| formula | symmetry | system | functional | remark | result | measured |
|---|---|---|---|---|---|---|
| triclinic ordered KInI0.5Br2.5 | P1, no. 1 | - | M05-2X | - | computed minimum vertical band gap 4.144 eV | - |
| orthorhombic POI3 | Pmn2_1, no. 31 | +1% [001] uniaxial strain | HSE06+D3 | doubtful: the differences between the cells may be largely numerical noise or rounding | computed minimum vertical band gap 3.267 eV | - |
| triclinic C14H4Se12 | P-1, no. 2 | - | evGW0@PBEsol | - | computed minimum vertical band gap 2.293 eV | - |
| orthorhombic ordered Cs0.75Na0.25Te | Immm, no. 71 | -0.8% [001] uniaxial strain | HSE06 hybrid DFT | - | computed minimum vertical band gap 1.568 eV; strain energy Es 0.255 meV atom⁻¹; axial stress under uniaxial loading (tensile positive) -0.170 GPa | - |
| tetragonal magnesium boron nitride | P4/mmm, no. 123 | +1.5% equibiaxial strain in (100) | HSE06 hybrid DFT | - | computed minimum vertical band gap 1.530 eV; strain energy Es 4.709 meV atom⁻¹; mean biaxial stress (tension positive) 4.852 GPa | - |
| Ti3Br2Cl4 | P3m1 | - | GW (G₀W₀@HSE06) | - | computed minimum vertical band gap 1.289 eV | - |
| monoclinic C4H21NO6 | P2_1/m, no. 11 | at 2 GPa | TASK | - | computed minimum vertical band gap 7.548 eV | - |
| tetragonal Hf2Ni2GaBi | P-4m2, no. 115 | in the Hf2Pt2GaBi lattice | CAM-B3LYP | - | computed minimum vertical band gap 2.243 eV | - |
| rhombohedral CaTiCl6 | R-3m, no. 166 | - | r2SCAN+D3(BJ) | doubtful: it relaxed to a cell whose proportions differ from the given one's by over 8% | computed minimum vertical band gap 2.444 eV | - |
| orthorhombic C2N2O3 | Pnma, no. 62 | - | HSE06+D3(BJ) | - | computed minimum vertical band gap 5.001 eV | - |
| tetragonal AuGaSnSe4 | I-4, no. 82 | - | HSE06 hybrid DFT | - | computed minimum vertical band gap 1.365 eV; directionally averaged hole effective mass (harmonic mean) 0.325 m_0 | - |
| HfTi3O8 | P422 | on the lattice of HfZr3O8 | WC | - | computed minimum vertical band gap 1.770 eV | - |
| NaLiSn2Cl6 | R3 | - | DD-RSH-CAM | - | computed minimum vertical band gap 5.039 eV | - |
| tetragonal Ba3In2O6 | I4/mmm, no. 139 | uniaxially strained by +1.5% along [100], zero transverse strain | HSE06 hybrid DFT | - | computed minimum vertical band gap 2.730 eV | - |
| monoclinic strontium aluminate | P2_1, no. 4 | - | HSE06 hybrid DFT | - | computed minimum vertical band gap 6.047 eV | optical gap 6.5 eV (onset of fundamental absorption in VUV spectra) |
| bromoform (CHBr3) | P6_3, no. 173 | at 4.5 GPa | r2SCAN meta-GGA | - | computed minimum vertical band gap 3.735 eV | - |
| rhombohedral Zn2HfPbO6 | R3, no. 146 | - | HSE06 hybrid DFT | - | computed minimum vertical band gap 2.562 eV | - |
| K2NiF4-type Ba2ZrO4 | - | uniaxially strained by +3% along [001], zero transverse strain | HSEsol | - | computed minimum vertical band gap 4.806 eV; median energy of optical transitions 9.755 eV | - |
| pyrite-type MgSe2 | - | - | HSE06@PBE | - | computed minimum vertical band gap 2.745 eV | - |
| monoclinic Rb2Si2Se5 | C2/c, no. 15 | -1.2% equibiaxial strain in (001) | GW (G₀W₀@PBEsol) | - | computed minimum vertical band gap 3.847 eV | - |
| tetragonal MgSnS2 | P4/nmm, no. 129 | in the MgSnSe2 lattice | N12-SX | - | computed minimum vertical band gap 1.853 eV; median energy of optical transitions 4.297 eV | - |
| triclinic PCl2 | P-1, no. 2 | - | PBE0 | - | computed minimum vertical band gap 4.291 eV | - |
| C6H2Br2N2O | P212121 | at 1 GPa | PBEsol+D3(BJ) | - | computed minimum vertical band gap 1.995 eV | - |
| AgCuInGaSe4 | I-4 | - | r2SCAN meta-GGA | - | computed minimum vertical band gap 0.314 eV | - |
| tetragonal MgSn4Se5 | I4/m, no. 87 | - | PBEsol+SOC | - | computed minimum vertical band gap 0.340 eV | - |
| Ba2Sr2Se3Te | Pmmm | -1% biaxial strain in the (001) plane | sX-LDA | - | computed minimum vertical band gap 2.139 eV | - |
| MgZnS2 | P-4m2 | - | GW (G₀W₀@HSE06) | - | computed minimum vertical band gap 4.637 eV | - |
| triclinic C4H6O2S2 | P-1, no. 2 | at 3 GPa | DD-r2SCANH | - | computed minimum vertical band gap 5.090 eV | - |
| NiAs-type barium oxide | P6_3/mmc, no. 194 | -2.4% equibiaxial strain in (11-20) | evGW0@r2SCAN | - | computed minimum vertical band gap 3.920 eV; median energy of optical transitions 9.419 eV | unstrained BaO (NaCl type, Fm-3m): smallest direct gap 3.98 eV (single crystal, 2 K, direct gap at X point) |
| tetragonal ordered Sr0.5Ca0.5Te2 | P4/nbm, no. 125 | -0.8% [110] uniaxial strain | HSEsol | - | computed minimum vertical band gap 1.563 eV | - |
| rhombohedral ordered Na0.5Li0.5CaBr3 | R3, no. 146 | - | HSE06 hybrid DFT | - | computed minimum vertical band gap 5.849 eV | - |
| CdSn2O3 | P4mm | - | rev-vdW-DF2 | - | computed minimum vertical band gap 0.772 eV | - |